compound & symmetry & system & theory & remark & result & experiment \\
\hline
HfTa2TiO8 & Cmmm & - & SevenNet-l3i5 (machine-learned potential) & without LO-TO splitting & highest optical phonon frequency at Γ 683 cm^-1 & - \\
WSeS & - & sheet & HSE06@PBE & - & calculated E_gap 2.18 eV & - \\
cubic ordered Sn0.125Si0.875 & P-43m & - & hybrid DFT (HSE06) & - & calculated E_gap 0.87 eV & - \\
monoclinic ordered W0.5Mo0.5SSe & Pm & +1% biaxial strain in the (001) plane & rev-vdW-DF2 & - & calculated min. direct gap 1.234 eV & W0.5Mo0.5SSe (alloy, P63/mmc): optical gap 1.74 eV (nanostructure, UV-Vis absorbance) \\